HSEsol run on NiBaSb(001) [P2_13], 13.6 Å thick finished: density of states within about 0.2 eV of the Fermi level = 0.423 states/eV per atom
r2SCAN+SOC run on PtNi2Si3 [R3m], Bi substituting for Si (site 1 of 3), 1 in 12 finished: substitution energy = 1.82 eV
HSE run on strontium hexaboride [Pm-3m] finished: calculated widest gap near the Fermi level = 0.456 eV, calculated gap between filled and empty levels = 0.456 eV [experiment: band gap = 1.0 eV (cubic hexaboride (CaB6 type), 20 K, ARPES)]
r²SCAN run on Ca2ZnSi2O7 [P-421m] finished: lattice constant a = 7.824 Å, lattice constant c = 4.999 Å [experiment: a = 7.87, c = 5.01 Å (melilite type, tetragonal)]
GGA-PBEsol run on mu-Ni7Nb6(10-11), 8.2 Å thick finished: density of states within about 0.2 eV of the Fermi level = 1.160 states/eV per atom
MACE-MPA-0 (machine-learned potential) run on In2NiY [Cmcm] finished: volume = 21.0 Å³/atom [experiment: volume = 20.52 Å³/atom (diffraction)]
HSE12s+SOC run on AlPtSc(001) [Pnma], 7.5 Å thick (remark: doubtful: it includes the strain energy of another functional's geometry) finished: surface energy = 1.77 J/m2
SevenNet-0 (machine-learned potential) run on Pd11Mn [Immm], substitutional Cu on the Pd site (CuPd) (site 2 of 5), substitution level 1/33 (remark: not the ground state) finished: substitution energy = -0.05 eV
GAM run on PbRaTeO6(11-20) [P312], 8.3 Å thick finished: electron affinity = 5.15 eV
r²SCAN run on Ti5Ru3 [P4/mmm] finished: density of states within about 0.2 eV of the Fermi level = 0.678 states/eV per atom
r²SCAN run on Cr2Ta2C3 [P-1] finished: density of states within about 0.4 eV of the Fermi level = 0.475 states/eV per atom
GGA-PBEsol run on Y6Si2SbTe3 [P-1], neutral vacant Si site (VSi), 36 atoms per supercell finished: density of states within about 0.4 eV of the Fermi level = 0.326 states/eV per atom
LDA run on Al2Ca6O [C2/m] finished: density of states within about 0.4 eV of the Fermi level = 0.738 states/eV per atom
optPBE-vdW run on InZnHfSc [P4mm], substitutional Ga on the Zn site (GaZn), substitution level 1/8 finished: density of states within about 0.4 eV of the Fermi level = 0.811 states/eV per atom
r²SCAN run on Pd6LaTe2 [I4mm] finished: density of states within about 0.2 eV of the Fermi level = 0.456 states/eV per atom
GGA-PBEsol run on AlRu4Nb2Ti [R-3m] finished: density of states within about 0.4 eV of the Fermi level = 0.543 states/eV per atom